Calculated properties

- rock salt TbN, uniaxially strained by +1.6% along [111], zero transverse strain: DFT (PBE) Fermi-surface average of vF 0.834 10⁵ m/s, largest single-site spin moment (m_max) 5.872 μB, strain energy per atom 3.034 meV/atom, uniaxial stress (+ tensile, − compressive) 4.548 GPa; vs experimental value: unstrained TbN (rock salt, Fm-3m): ordered moment = 7 μB (for Tb)
- LiBS2 in P3m1, No. 156: SevenNet-l3i5 (machine-learned potential) lowest zone-center optical phonon frequency (negative if imaginary) 138.0 1/cm
- ordered Cd0.5Zn0.5Te in P3m1, No. 156: DFT (PBE) theoretical energy band gap 0.64 eV
- Ge5C3 in P-43m, No. 215: DFT (PBEsol) theoretical density 5.795 g/cm^3, mean nearest-neighbour (NN) spacing 2.080 angstrom, a 4.854 angstrom, Ge-site bond length averaged over the 4 nearest neighbours 2.138 angstrom
- Cs2PbO3 in Cmc21, No. 36, uniaxially strained by +2% along [001]: DFT (PBE) theoretical smallest direct gap 1.405 eV
- RuIr2VO8 in Cmm2: CHGNet 0.3.0 (machine-learned potential) lowest zone-center optical phonon frequency (negative if imaginary) -28.82 1/cm
- Sc2YN3 in Immm, No. 71: DFT (PBE) (remark: doubtful) lowest zone-center optical phonon frequency (negative if imaginary) 119.6 1/cm
- 2H-AlP: PBE+D3(BJ) Hill shear modulus 47.12 GPa, VRH Young's modulus 119.8 GPa, elastic stiffness coefficient c11 156.7 GPa, elastic stiffness coefficient c12 59.99 GPa, elastic stiffness coefficient c13 43.11 GPa
- CaHfPd4P4 in C2/m, -1% uniaxial strain along [010]: DFT (PBE) longest Pd bond length in the first coordination shell 3.056 angstrom, average transverse strain 0.472 %
- Hg4S3Se in P3m1: r2SCAN meta-GGA Hill shear modulus 14.06 GPa, VRH Young's modulus 38.89 GPa, elastic stiffness coefficient c11 75.40 GPa, elastic stiffness coefficient c12 49.23 GPa, elastic stiffness coefficient c13 40.96 GPa, elastic stiffness coefficient c33 87.82 GPa
- Fe3Ga3N4Cl4 in Imm2, No. 44: DFT (PBEsol) theoretical energy band gap 0.00 eV
- ZrGeO4 in R-3m, No. 166: HSE06@PBE theoretical energy band gap 6.28 eV
- K6NCl3 in Fm-3m, No. 225: PET-MAD-S 1.6 (machine-learned potential) volume 35.4 Å³/atom
- wurtzite InSb, under biaxial strain of -1% in the (0001) plane: DFT-LDA volume 33.2 Å³/atom; vs experimental value: unstrained InSb (F-43m): volume = 33.98 Å³/atom (diffraction)
- NiSi in Pmmn, No. 59, under biaxial strain of +0.75% in the (001) plane: DFT (PBE) longest Ni bond length in the first coordination shell 2.691 angstrom, relative change in the (001) interplanar spacing -0.418 %
- Sc6FeTe2 in P-62m: DFT-LDA DOS near EF (about ±0.2 eV) 1.087 states/eV per atom
- HfGeO4 in I-4m2, No. 119: HSE06@PBE theoretical smallest direct gap 5.381 eV
- HfO2 in P42/nmc: DFT (PBE) (remark: doubtful) lowest zone-center optical phonon frequency (negative if imaginary) 41.58 1/cm
- ordered Mg0.5Cd0.5S0.5Te0.5 in P3m1, No. 156, under biaxial strain of +1% in the (0001) plane: PBE+D3(BJ) strain energy per atom 1.270 meV/atom, average in-plane stress (tensile positive) 0.695 GPa
- Si2GeSn in Cm, +0.5% uniaxial strain along [100]: GFN1-xTB (tight binding) volume 24.6 Å³/atom
- SrCuOF in P4/nmm: SevenNet-0 (machine-learned potential) lowest zone-center optical phonon frequency (negative if imaginary) -182.6 1/cm
- Al4NPAs2 in Cm, No. 8: PET-OMat-S (machine-learned potential) K0 85 GPa
- antifluorite Mg2Ge: DFT (PBE) volume 22.1 Å³/atom
- TaMoSe4 in P-6m2, No. 187: r²SCAN+rVV10 volume 21.6 Å³/atom